Q: What does DFT-LDA give for Ga2 La1 Ni1 (space group Cmmm) (pressurized to 3 GPa)?
A: The calculated E_gap is 0.00 eV.

Measurements on LaLuO3 (Pnma) find an optical gap of 5.6 eV (at an unstated temperature, on a single crystal).
Q: What does PBE0@PBE give for lanthanum lutetium oxide (LaLuO₃) (space group P3m1) (uniaxial [0001] strain of +1%) (remark: doubtful: the k-points may have missed a band edge, or a crossing of bands)?
A: The calculated E_gap is 6.80 eV.